When YTiGe (P4/nmm) is calculated with GGA-PBEsol, the lattice constant a is 4.012 Å, the lattice constant c is 7.587 Å, the density is 5.696 g/cm³ and the mean distance to the nearest neighbour is 2.795 Å. Measurements on it find a = 4.034, c = 7.6 Å (powder X-ray diffraction).
When body-centered cubic rubidium is calculated with GGA-PBEsol, the lattice constant a is 5.570 Å, the density is 1.643 g/cm³, the mean distance to the nearest neighbour is 4.824 Å, the shortest distance from Rb to its first shell of neighbours is 4.824 Å and the longest distance from Rb to its first shell of neighbours is 4.824 Å. As measured, Rb (Im-3m) has a = 5.63 Å (bcc) and a density of 1.532 g/cm³ (bcc, 293 K).
We ran GGA-PBEsol on B2AsSb (P-4m2) (+2.4% biaxial strain in the (001) plane) and found that its lattice constant a is 3.616 Å, its lattice constant c is 4.947 Å, its density is 5.604 g/cm³, its mean distance to the nearest neighbour is 2.165 Å, its shortest distance from B to its first shell of neighbours is 2.137 Å and its longest distance from B to its first shell of neighbours is 2.247 Å.
We ran GGA-PBEsol on half-Heusler MgNiSb and found that its lattice constant a is 6.013 Å, its density is 6.257 g/cm³ and its mean distance to the nearest neighbour is 2.604 Å. In the lab, it shows a = 6.048 Å (cubic fluorite-like).
We ran GGA-PBEsol on TiSiC2 (P3m1) (-2% uniaxial strain along [0001]) and found that its lattice constant a is 3.260 Å, its lattice constant c is 4.956 Å, its density is 3.641 g/cm³, its mean distance to the nearest neighbour is 1.910 Å, its shortest distance from Ti to its first shell of neighbours is 1.954 Å and its longest distance from Ti to its first shell of neighbours is 2.106 Å.
When Nowotny–Juza lithium zinc arsenide is calculated with GGA-PBEsol, the lattice constant a is 5.883 Å, the density is 4.804 g/cm³, the mean distance to the nearest neighbour is 2.547 Å and the mean distance from Zn to its 4 nearest neighbours is 2.547 Å. Measurements on it find a = 5.924 Å (fluorite) and a density of 4.58 g/cm³ (zincblende).
When 2H-zinc sulphide (pressure: 2.5 GPa) is calculated with GGA-PBEsol, the lattice constant a is 3.745 Å, the lattice constant c is 6.154 Å, the density is 4.330 g/cm³, the mean distance to the nearest neighbour is 2.297 Å, the shortest distance from S to its first shell of neighbours is 2.297 Å and the longest distance from S to its first shell of neighbours is 2.300 Å. Experimentally, ZnS (wurtzite 2H, P63mc) at ambient pressure has a density of 4.09 g/cm³ (X-ray density). Experimentally, ZnS (wurtzite, P63mc) at ambient pressure has a = 3.85, c = 6.29 Å.
We ran GGA-PBEsol on NiCuAl3 (P3m1) and found that its lattice constant a is 4.061 Å, its lattice constant c is 4.881 Å, its density is 4.840 g/cm³ and its mean distance to the nearest neighbour is 2.424 Å.
When shandite Ni3Sn2S2 ((0001) biaxial strain, ε = +1.5%) is calculated with GGA-PBEsol, the lattice constant a is 5.506 Å, the lattice constant c is 12.90 Å, the density is 7.024 g/cm³, the mean distance to the nearest neighbour is 2.318 Å, the shortest distance from S to its first shell of neighbours is 2.159 Å and the longest distance from S to its first shell of neighbours is 2.159 Å. Measurements on unstrained Ni3Sn2S2 (R-3m) find a = 5.459, c = 13.169 Å (diffraction). Measurements on unstrained Ni3Sn2S2 (rhombohedral, R-3m) find a density of 6.97 g/cm³ (calculated from X-ray cell).
When ε-zirconium dihydride is calculated with GGA-PBEsol, the lattice constant a is 3.514 Å, the lattice constant c is 4.337 Å, the density is 5.781 g/cm³ and the mean distance to the nearest neighbour is 2.065 Å. In experiments on it, a = 3.495, c = 4.463 Å (diffraction) and the density is 5.6 g/cm³ (298 K).
We ran GGA-PBEsol on body-centered cubic vanadium and found that its lattice constant a is 2.958 Å, its density is 6.540 g/cm³, its mean distance to the nearest neighbour is 2.561 Å and its mean distance from V to its 8 nearest neighbours is 2.561 Å. In the lab, it shows a = 3.03 Å (bcc) and a density of 6.11 g/cm³ (bcc, 292 K).
We ran GGA-PBEsol on C15 ZrMo2 (Fd-3m) and found that its lattice constant a is 7.530 Å, its density is 8.808 g/cm³ and its mean distance to the nearest neighbour is 2.816 Å. Measurements on ZrMo2 (Fd-3m) find a = 7.6 Å (C15) and a density of 8605 kg/m³ (C15 Laves, polycrystal, X-ray density).
We ran GGA-PBEsol on rock-salt zirconium nitride (Fm-3m) (pressure: 5 GPa) and found that its lattice constant a is 4.527 Å, its density is 7.532 g/cm³, its mean distance to the nearest neighbour is 2.264 Å, its shortest distance from Zr to its first shell of neighbours is 2.264 Å, its longest distance from Zr to its first shell of neighbours is 2.264 Å and its change in volume is -1.773 %. Measurements on ZrN (Fm-3m) at ambient pressure find a density of 7.35 g/cm³ (theoretical full density). Measurements on ZrN (NaCl type, Fm-3m) at ambient pressure find a = 4.567 Å.
When GeSSe (P3m1) ([0001] axis strained uniaxially by -0.5%) is calculated with r2SCAN+D3(BJ), the lattice constant a is 3.503 Å, the lattice constant c is 5.964 Å, the density is 4.813 g/cm³, the mean distance to the nearest neighbour is 2.466 Å, the shortest distance from Se to its first shell of neighbours is 2.517 Å and the longest distance from Se to its first shell of neighbours is 2.517 Å. As measured, unstrained GeSSe (β) has a density of 3.6 g/cm³ (after shock compression).
When GeSiC2 (P-4m2) (+1% uniaxial strain along [001]) is calculated with GGA-PBEsol, the lattice constant a is 3.147 Å, the lattice constant c is 4.497 Å, the density is 4.650 g/cm³, the mean distance to the nearest neighbour is 1.917 Å, the shortest distance from C to its first shell of neighbours is 1.900 Å and the longest distance from C to its first shell of neighbours is 1.969 Å.
We ran GGA-PBEsol on Na2Te (Fm-3m) and found that its lattice constant a is 7.237 Å, its density is 3.042 g/cm³, its mean distance to the nearest neighbour is 3.134 Å, its shortest distance from Na to its first shell of neighbours is 3.134 Å and its longest distance from Na to its first shell of neighbours is 3.134 Å. As measured, Na2Te (Fm-3m) has a = 7.31 Å (fluorite, X-ray diffraction) and a density of 2.9 g/cm³.
We ran GGA-PBEsol on CrB-type calcium monosilicide and found that its lattice constant a is 4.474 Å, its lattice constant b is 10.67 Å, its lattice constant c is 3.867 Å, its density is 2.453 g/cm³ and its mean distance to the nearest neighbour is 2.741 Å. As measured, it has a = 4.59, b = 10.795, c = 3.91 Å (diffraction, on the paper's own axes) and a density of 2.39 g/cm³.
We ran GGA-PBEsol on zinc-blende boron phosphide and found that its lattice constant a is 4.521 Å, its density is 3.004 g/cm³, its mean distance to the nearest neighbour is 1.957 Å, its shortest distance from P to its first shell of neighbours is 1.957 Å and its longest distance from P to its first shell of neighbours is 1.957 Å. In the lab, it shows a = 4.535 Å (cubic zinc blende, ceramic, powder X-ray diffraction) and a density of 2.9 g/cm³ (sphalerite, low-temperature form).
We ran r²SCAN on cubic mercuric fluoride and found that its lattice constant a is 5.563 Å, its density is 9.206 g/cm³, its mean distance to the nearest neighbour is 2.409 Å, its shortest distance from Hg to its first shell of neighbours is 2.409 Å and its longest distance from Hg to its first shell of neighbours is 2.409 Å. Experimentally, it has a = 5.55 Å (fluorite type (C1)).
When L12-ordered Au3Cu is calculated with GGA-PBEsol, the lattice constant a is 3.975 Å, the density is 17.30 g/cm³ and the mean distance to the nearest neighbour is 2.811 Å. In experiments on Au3Cu (Pm-3m), a = 3.985 Å (cP4).
We ran GGA-PBEsol on hexagonal rhenium diboride ([0001] axis strained uniaxially by -0.5%) and found that its lattice constant a is 2.894 Å, its lattice constant c is 7.412 Å, its density is 12.84 g/cm³, its mean distance to the nearest neighbour is 1.949 Å, its shortest distance from B to its first shell of neighbours is 1.818 Å and its longest distance from B to its first shell of neighbours is 1.818 Å. Experimentally, unstrained ReB2 (hexagonal, P63/mmc) has a = 2.9, c = 7.478 Å (powder) and a density of 12.68 g/cm³ (theoretical density from lattice).
We ran GGA-PBEsol on carbon (Fd-3m) (pressure: 5 GPa) and found that its lattice constant a is 3.541 Å, its density is 3.594 g/cm³, its mean distance to the nearest neighbour is 1.533 Å, its shortest distance from C to its first shell of neighbours is 1.533 Å, its longest distance from C to its first shell of neighbours is 1.533 Å and its change in volume is -1.083 %. In experiments on C (diamond (bort), Fd-3m) at ambient pressure, the density is 3.5 g/cm³. In experiments on C (diamond, Fd-3m) at ambient pressure, a = 3.567 Å (300 K).
We ran GGA-PBEsol on rock-salt rubidium bromide and found that its lattice constant a is 6.844 Å, its density is 3.427 g/cm³, its mean distance to the nearest neighbour is 3.422 Å and its mean distance from Br to its 6 nearest neighbours is 3.422 Å. Experimentally, it has a = 6.868 Å (NaCl structure, x-ray diffraction) and a density of 3.4 g/cm³.
When lonsdaleite silicon is calculated with GGA-PBEsol, the lattice constant a is 3.826 Å, the lattice constant c is 6.326 Å, the density is 2.326 g/cm³, the mean distance to the nearest neighbour is 2.348 Å, the shortest distance from Si to its first shell of neighbours is 2.348 Å and the longest distance from Si to its first shell of neighbours is 2.366 Å. In experiments on Si (P63/mmc), a = 3.8, c = 6.28 Å (δ, hP4, metastable, decompressed from β-Si). In experiments on Si (diamond cubic, Fd-3m), the density is 2329 kg/m³ (298 K).